compound; space group; system; functional; remark; atomic volume [Å³/atom]; experiment
SnCaS2; P4/mmm; biaxially strained by +1.5% in the (001) plane; SevenNet-0 (machine-learned potential); -; 24.9; -
AlOCl; Pmmn; -; SevenNet-0+D3(BJ) (machine-learned potential); -; 14.8; volume = 16.71 Å³/atom (diffraction)
Ga3Rh6Zr2Hf; Immm; pressurized to 7.5 GPa; HSE06 hybrid DFT; -; 14.8; -
Bi3Y3La3Te2Se; Cm; pressurized to 1 GPa; r2SCAN meta-GGA; -; 31.5; -
Li2CsF3; Immm; -; HSE06 hybrid DFT; -; 13.7; -
TaSi2; P4/nmm; -; r2SCAN+SOC; -; 15.3; TaSi2 (P6422): volume = 14.47 Å³/atom (diffraction)
ordered Sn0.5Ge0.5As; I-42d; -; PET-OMat-S (machine-learned potential); doubtful: it relaxed to a cell whose proportions differ from the given one's by over 8%; 26.5; -
D1a Ni4W; -; +2.4% [110] uniaxial strain; r2SCAN meta-GGA; -; 11.4; unstrained Ni4W (I4/m): volume = 11.67 Å³/atom (diffraction)
DyIrSi3; I4mm; -1% uniaxial strain along [100]; r2SCAN meta-GGA; doubtful: the cells may be in different spin or electronic states, so their differences needn't come from the stated change; 17.0; -
NbIrCuPt; Pmmm; -; vdW-DF3-opt2; -; 14.6; -
C15 Mg2La; Fd-3m; -; optPBE-vdW; -; 28.2; volume = 28.27 Å³/atom (diffraction)
GaFe3; Immm; -1% [010] uniaxial strain; PET-OMat-S (machine-learned potential); doubtful: it relaxed to a cell whose proportions differ from the given one's by over 8%; 12.2; unstrained GaFe3 (Pm-3m): volume = 12.45 Å³/atom (diffraction)
TiIrCoAl; F-43m; -; r2SCAN meta-GGA; -; 13.4; -
BeMg2BN3; P63/mmc; -; SevenNet-0 (machine-learned potential); -; 10.9; -
ordered HgS0.75Te0.25; Amm2; -; r2SCAN+D3(BJ)+SOC; -; 27.5; -
Bi2In6Ca3Sb; C2/m; -; PET-OMat-S (machine-learned potential); -; 28.5; -
AuScSi; F-43m; -; MACE-MPA-0 (machine-learned potential); -; 19.5; AuScSi (P-6m2): volume = 17.42 Å³/atom (diffraction)
PbLi2GeSeS3; Cm; -; MS0; -; 21.8; -
NbCuO3; C2/m; biaxially strained by -1% in the (001) plane; r2SCAN meta-GGA; -; 13.5; unstrained NbCuO3 (C2/m): volume = 13.54 Å³/atom (diffraction)
IrRuLaB2; I-4m2; -; DFT (PBEsol); -; 15.3; -
ordered HgS0.5Se0.25Te0.25; I-42m; -; Stillinger-Weber (force field); -; 27.8; -
MoSbBi; I4/mmm; biaxially strained by +1% in the (001) plane; rVV10; -; 26.6; -
InBi3Se6; R3m; -; DFT-LDA; -; 26.3; -
ordered Rb0.5Na0.5LiTe; P4mm; -; r2SCAN+D3(BJ); -; 29.3; -
HfZrInN; P-3m1; -; r2SCAN meta-GGA; -; 17.1; -
ordered Cs1.5K0.5LiP; Pm; -; HSE06 hybrid DFT; -; 33.8; -
ringwoodite (Mg2SiO4); -; -3% [111] uniaxial strain; DFT-LDA; -; 9.0; unstrained Mg2SiO4 (Fd-3m): volume = 9.36 Å³/atom (diffraction)
CsLi2Sb; Pmmn; -; r2SCAN meta-GGA; -; 32.1; -
Mg2Cd3S4Se; Imm2; -; r2SCAN-L; -; 24.9; -
Heusler MgNi2In; Fm-3m; -; MS-PBEl; -; 14.4; -
Al2PtRhTi2; P-6m2; -; DFT (PBEsol); -; 14.7; -
Mn2As; P4/nmm; +3% [100] uniaxial strain; HSE06 hybrid DFT; -; 18.1; unstrained Mn2As (P4/nmm): volume = 14.86 Å³/atom (diffraction)